First-principles data

crystal; space group; method; result; lab value
Hg4SSeTe2; R3m, rhombohedral; MACE-MPA-0 (machine-learned potential); "elastic tensor component C44 12.54 GPa; Voigt-Reuss-Hill Poisson ratio ν_VRH 0.333; polycrystalline longitudinal sound velocity 2.802 km s⁻¹; speed of sound (shear waves, polycrystal) 1.402 km s⁻¹; Debye temperature from elastic wave velocities 145.9 K"; -
AlNbO4; I4_1/a, tetragonal; SevenNet-l3i5 (machine-learned potential); "elastic tensor component C44 15.88 GPa; Voigt-Reuss-Hill Poisson ratio ν_VRH 0.412; polycrystalline longitudinal sound velocity 7.183 km s⁻¹; speed of sound (shear waves, polycrystal) 2.782 km s⁻¹; Debye temperature from elastic wave velocities 435.6 K"; -
rock-salt ZrC; -; DFT (PBEsol); "elastic tensor component C44 154.1 GPa; Voigt-Reuss-Hill Poisson ratio ν_VRH 0.211; polycrystalline longitudinal sound velocity 8.297 km s⁻¹; speed of sound (shear waves, polycrystal) 5.024 km s⁻¹; Debye temperature from elastic wave velocities 707.8 K"; C44 159.3 GPa (cubic, single crystal, 298 K), Poisson's ratio 0.19 (298 K), longitudinal speed of sound 8.24 km/s (298 K), Debye temperature 587 K (diffraction)
Ni3Au; R-3m, rhombohedral; SevenNet-l3i5 (machine-learned potential); "elastic tensor component C44 53.36 GPa; Voigt-Reuss-Hill Poisson ratio ν_VRH 0.356; polycrystalline longitudinal sound velocity 4.549 km s⁻¹; speed of sound (shear waves, polycrystal) 2.151 km s⁻¹; Debye temperature from elastic wave velocities 305.2 K"; -
Au5Sn; R32; PET-MAD-S 1.6 (machine-learned potential); elastic tensor component C44 19.52 GPa; -
CuZn2O3; P3m1, trigonal; MACE-MPA-0 (machine-learned potential); "elastic tensor component C44 22.40 GPa; Voigt-Reuss-Hill Poisson ratio ν_VRH 0.392; polycrystalline longitudinal sound velocity 5.428 km s⁻¹; speed of sound (shear waves, polycrystal) 2.287 km s⁻¹; Debye temperature from elastic wave velocities 334.0 K"; -
fcc Ru; -; r2SCAN meta-GGA; "elastic tensor component C44 263.5 GPa; Voigt-Reuss-Hill Poisson ratio ν_VRH 0.252; polycrystalline longitudinal sound velocity 6.967 km s⁻¹; speed of sound (shear waves, polycrystal) 4.009 km s⁻¹; Debye temperature from elastic wave velocities 555.3 K"; "Ru (P63/mmc): longitudinal speed of sound 6530 m/s, Debye temperature 555 K (compiled low-temperature limit); Ru (hcp, P63/mmc): Poisson's ratio 0.251, transverse speed of sound 3740 m/s"
CoPdGe; P4/nmm, tetragonal; SevenNet-0 (machine-learned potential); "elastic tensor component C44 24.56 GPa; Voigt-Reuss-Hill Poisson ratio ν_VRH 0.409; polycrystalline longitudinal sound velocity 4.616 km s⁻¹; speed of sound (shear waves, polycrystal) 1.809 km s⁻¹; Debye temperature from elastic wave velocities 255.1 K"; -
Cr2Tl; I4/mmm, tetragonal; SevenNet-0 (machine-learned potential); "elastic tensor component C44 30.31 GPa; Voigt-Reuss-Hill Poisson ratio ν_VRH 0.406; polycrystalline longitudinal sound velocity 3.680 km s⁻¹; speed of sound (shear waves, polycrystal) 1.466 km s⁻¹; Debye temperature from elastic wave velocities 195.4 K"; -
BaSrZr2O6; I-42m; rigid-ion Morse (force field); "elastic tensor component C44 77.80 GPa; Voigt-Reuss-Hill Poisson ratio ν_VRH 0.244; polycrystalline longitudinal sound velocity 7.079 km s⁻¹; speed of sound (shear waves, polycrystal) 4.121 km s⁻¹; Debye temperature from elastic wave velocities 558.0 K"; -
NaCl-type InAs; -; r2SCAN meta-GGA; "elastic tensor component C44 21.63 GPa; Voigt-Reuss-Hill Poisson ratio ν_VRH 0.305; polycrystalline longitudinal sound velocity 4.102 km s⁻¹; speed of sound (shear waves, polycrystal) 2.171 km s⁻¹; Debye temperature from elastic wave velocities 254.2 K"; "InAs (F-43m): Poisson's ratio 0.282 (isotropic average of measured elastic constants), longitudinal speed of sound 4.2 km/s, transverse speed of sound 2.35 km/s; InAs (sphalerite, F-43m): Debye temperature 262 K (0 K)"
YSc4N5; I4/mmm, tetragonal; PET-OMat-S (machine-learned potential); "elastic tensor component C44 146.9 GPa; Voigt-Reuss-Hill Poisson ratio ν_VRH 0.193; polycrystalline longitudinal sound velocity 8.954 km s⁻¹; speed of sound (shear waves, polycrystal) 5.524 km s⁻¹; Debye temperature from elastic wave velocities 787.3 K"; -
InGaSe2; P-6m2, hexagonal; PET-OMAD-S+D3(BJ) (machine-learned potential); "elastic tensor component C44 10.29 GPa; Voigt-Reuss-Hill Poisson ratio ν_VRH 0.287"; -
Ir; -; DFT (PBE); "elastic tensor component C44 259.3 GPa; Voigt-Reuss-Hill Poisson ratio ν_VRH 0.235; polycrystalline longitudinal sound velocity 5.414 km s⁻¹; speed of sound (shear waves, polycrystal) 3.186 km s⁻¹; Debye temperature from elastic wave velocities 431.4 K"; C44 270 GPa (0 K), Poisson's ratio 0.26 (fcc, 293 K), longitudinal speed of sound 5380 m/s, or 5.38 km/s (fcc, 293 K), transverse speed of sound 3042 m/s (polycrystal, 293 K), Debye temperature 420 K (calorimetric, limit T to 0 K)
Ca3Ag2; P4/mbm, tetragonal; SevenNet-l3i5 (machine-learned potential); "elastic tensor component C44 18.80 GPa; Voigt-Reuss-Hill Poisson ratio ν_VRH 0.332; polycrystalline longitudinal sound velocity 3.606 km s⁻¹; speed of sound (shear waves, polycrystal) 1.806 km s⁻¹; Debye temperature from elastic wave velocities 195.3 K"; -
PbVO2Se; P4/mmm, tetragonal; SevenNet-l3i5 (machine-learned potential); elastic tensor component C44 16.92 GPa; -
Co3NiAl4; R3, rhombohedral; PET-OMat-S (machine-learned potential); elastic tensor component C44 75.17 GPa; -
Na2Ag2SeTe; P4mm; PET-MAD-S 1.6 (machine-learned potential); "elastic tensor component C44 13.81 GPa; Voigt-Reuss-Hill Poisson ratio ν_VRH 0.316; polycrystalline longitudinal sound velocity 3.153 km s⁻¹; speed of sound (shear waves, polycrystal) 1.637 km s⁻¹; Debye temperature from elastic wave velocities 189.7 K"; -
CuNi2O4; Fd-3m, cubic; DFT (PBEsol); "elastic tensor component C44 65.92 GPa; largest local magnetic moment (spin contribution) 0.333 Bohr magnetons; Voigt-Reuss-Hill Poisson ratio ν_VRH 0.399; polycrystalline longitudinal sound velocity 6.580 km s⁻¹; speed of sound (shear waves, polycrystal) 2.703 km s⁻¹; Debye temperature from elastic wave velocities 431.5 K"; -
Zr3Ge3N8; R3, rhombohedral; MACE-MPA-0 (machine-learned potential); "elastic tensor component C44 38.70 GPa; Voigt-Reuss-Hill Poisson ratio ν_VRH 0.321; polycrystalline longitudinal sound velocity 5.613 km s⁻¹; speed of sound (shear waves, polycrystal) 2.884 km s⁻¹; Debye temperature from elastic wave velocities 409.1 K"; -
Cs4BiTaCl12; P-3m1; PET-MAD-S 1.6+D3(BJ) (machine-learned potential); elastic tensor component C44 6.74 GPa; -
Hf2GeSiO8; I-4, tetragonal; MACE-MPA-0 (machine-learned potential); "elastic tensor component C44 76.71 GPa; Voigt-Reuss-Hill Poisson ratio ν_VRH 0.311; polycrystalline longitudinal sound velocity 6.672 km s⁻¹; speed of sound (shear waves, polycrystal) 3.495 km s⁻¹; Debye temperature from elastic wave velocities 535.8 K"; -
Zr4NbN5; I4/mmm, tetragonal; MACE-MPA-0 (machine-learned potential); "elastic tensor component C44 80.94 GPa; Voigt-Reuss-Hill Poisson ratio ν_VRH 0.312; polycrystalline longitudinal sound velocity 7.527 km s⁻¹; speed of sound (shear waves, polycrystal) 3.932 km s⁻¹; Debye temperature from elastic wave velocities 572.0 K"; -
CdSnPBi; R3m, rhombohedral; PET-OMat-S (machine-learned potential); elastic tensor component C44 4.43 GPa; -
Pt2TiCu9; P4/mmm, tetragonal; MACE-MPA-0 (machine-learned potential); elastic tensor component C44 87.02 GPa; -
Lu2ScZn9; P-3m1; PET-OMAD-S (machine-learned potential); "elastic tensor component C44 31.42 GPa; Voigt-Reuss-Hill Poisson ratio ν_VRH 0.310; polycrystalline longitudinal sound velocity 3.922 km s⁻¹; speed of sound (shear waves, polycrystal) 2.060 km s⁻¹; Debye temperature from elastic wave velocities 266.0 K"; -
Cs2InGaSe4; I-42m; MACE-MPA-0 (machine-learned potential); "elastic tensor component C44 6.20 GPa; Voigt-Reuss-Hill Poisson ratio ν_VRH 0.281; polycrystalline longitudinal sound velocity 2.675 km s⁻¹; speed of sound (shear waves, polycrystal) 1.476 km s⁻¹; Debye temperature from elastic wave velocities 150.4 K"; -
Ba2ScTaO6; P4/mmm, tetragonal; SevenNet-0 (machine-learned potential); elastic tensor component C44 83.47 GPa; -
MgCd2Zn2O5; R3m, rhombohedral; MACE-MPA-0 (machine-learned potential); elastic tensor component C44 23.28 GPa; -
ZrGeO4; I-4m2; MACE-MPA-0 (machine-learned potential); "elastic tensor component C44 46.61 GPa; Voigt-Reuss-Hill Poisson ratio ν_VRH 0.354; polycrystalline longitudinal sound velocity 6.948 km s⁻¹; speed of sound (shear waves, polycrystal) 3.303 km s⁻¹; Debye temperature from elastic wave velocities 470.8 K"; -
NbTaSi2; P4/mmm, tetragonal; PET-OMat-S (machine-learned potential); "elastic tensor component C44 14.95 GPa; Voigt-Reuss-Hill Poisson ratio ν_VRH 0.367; polycrystalline longitudinal sound velocity 5.023 km s⁻¹; speed of sound (shear waves, polycrystal) 2.304 km s⁻¹; Debye temperature from elastic wave velocities 299.3 K"; -
L10 AuCu; -; EAM (force field); "elastic tensor component C44 60.36 GPa; Voigt-Reuss-Hill Poisson ratio ν_VRH 0.375; polycrystalline longitudinal sound velocity 3.349 km s⁻¹; speed of sound (shear waves, polycrystal) 1.495 km s⁻¹; Debye temperature from elastic wave velocities 206.3 K"; -